Simulation summary

[BEEF-vdW] K5PS in No. 123 (remark: doubtful): hole effective mass (harmonic mean over directions) = 0.597 mₑ
[TASK] ScBiSbInO6 in R3, at 2 GPa: theoretical bandgap energy = 4.18 eV
[mTASK] BaSrSn2Se6 in Amm2: DOS within ~0.2 eV of E_F = 0.159 states/eV per atom
[DFT-PBEsol] HgP2 in No. 194: mean atomic volume = 20.7 Å³/atom
[PET-OMat-S (machine-learned potential)] GaZr6Si in No. 187: mean atomic volume = 20.4 Å³/atom
[DFT-HSE06] CdRb2F2I2 in No. 139, (001) in-plane biaxial strain of -0.5%: theoretical bandgap energy = 3.66 eV
[DFT-PBEsol] AgRbCs2F4 in No. 71: highest Γ-point phonon frequency of the simulation cell = 308.6 cm⁻¹
[DFT-PBEsol] Ti2N2O in No. 139: mean atomic volume = 14.0 Å³/atom
[DFT-r2SCAN] Pt2CuAl3 in P-3m1: lowest q = 0 optical phonon frequency ν_opt (minus sign if imaginary) = 59.54 cm⁻¹
[DFT-r2SCAN] PbHf10Si in No. 12, using the Ti10PbSi cell parameters: theoretical bandgap energy = 0.00 eV
[r2SCAN+D3(BJ)] Cu3TaSe3Te in R3m: mean high-frequency relative permittivity = 7.044, mean long-wavelength refractive index = 2.654
[DD-r2SCANH] WMoNaK3O8 in No. 156: theoretical bandgap energy = 8.37 eV
[MACE-MPA-0 (machine-learned potential)] Pt2SrBaGe6 in No. 38: incompressibility = 73 GPa
[optB86b-vdW] AuCN in No. 183 (remark: without LO-TO splitting): top zone-centre optical mode = 2247 cm⁻¹ [experiment: highest zone-centre phonon 2236 cm⁻¹ (powder, infrared spectroscopy)]
[DFT-PBEsol] SnB2TiO6 in No. 148: Θ_D (elastic) = 524.0 K
[DFT-r2SCAN] Nb2Ni4Al3Ge3 in I4/mmm, at 5 GPa: mean atomic volume = 13.0 Å³/atom
[DFT-r2SCAN] In4N3Sb in No. 6: lowest q = 0 optical phonon frequency ν_opt (minus sign if imaginary) = 40.21 cm⁻¹
[DFT-r2SCAN] L12 Ir3V: DOS within ~0.2 eV of E_F = 0.480 states/eV per atom, mean carrier speed at the Fermi energy = 5.218 10⁵ m/s, isotropically averaged Drude plasma energy = 5.601 eV, orientationally averaged ρλ figure of merit = 10.72 10⁻¹⁶ Ω m²
[CAM-B3LYP+SOC] AuAgBeGeS4 in No. 82: mean atomic volume = 20.0 Å³/atom
[DFT-PBEsol] Cd5CoLa in No. 123, using the LaCoIn5 cell parameters: DOS within ~0.2 eV of E_F = 1.014 states/eV per atom, spin polarization around the Fermi energy = -19.12 %, largest local spin magnetic moment μ_spin = 1.126 μB
[DFT-HSE06] Pt2Ti in No. 139, using the HfPt2 cell parameters: theoretical bandgap energy = 0.00 eV
[PET-MAD-S 1.6+D3(BJ) (machine-learned potential)] MgCd2ZnTe4 in Pmm2: arithmetic mean of the Voigt and Reuss shear moduli = 15.17 GPa, polycrystalline Young's modulus (Hill) = 40.56 GPa, ν (Hill average) = 0.337, polycrystalline longitudinal sound velocity = 3.413 km/s, aggregate shear-wave velocity V_S = 1.694 km/s, Θ_D (elastic) = 177.6 K
[DFT-HSE06] AlRbPH in No. 186, (0001) in-plane biaxial strain of +1.5% (remark: without LO-TO splitting): top zone-centre optical mode = 1701 cm⁻¹
[TASK] Ga2CdSiO6 in No. 164: CBM effective mass = 0.35 mₑ
[DFT-r2SCAN] SrAg2SnSi in I4mm, on the lattice of SrMg2SnSi (remark: doubtful): DOS within ~0.2 eV of E_F = 0.348 states/eV per atom
[DFT-PBEsol] GaInSc2Sr2 in No. 74: formation energy per atom = -0.36 eV atom⁻¹
[HISS] Ga2In3N4As in No. 160: mean atomic volume = 15.6 Å³/atom
[RPA@r2SCAN] Al2VTi3C2 in No. 156: formation energy per atom = -0.69 eV atom⁻¹
[DFT-PBEsol] Al5Ga2P7 in No. 160: hole effective mass (harmonic mean over directions) = 0.344 mₑ, arithmetic mean of the Voigt and Reuss shear moduli = 47.60 GPa, polycrystalline Young's modulus (Hill) = 120.6 GPa, C11 = 158.9 GPa, C12 = 54.89 GPa
[r2SCAN+rVV10] HfZrS3Te in No. 156, (0001) in-plane biaxial strain of -1%: out-of-plane strain ε_⊥ for the (0001) orientation = 0.649 %
[HISS+SOC] CaRbCO3F in No. 187: theoretical direct gap E_g,dir = 7.080 eV
[r2SCAN+D3(BJ)-ATM+SOC] MgNaSbO4 in No. 82, under 20 GPa: mean atomic volume = 11.1 Å³/atom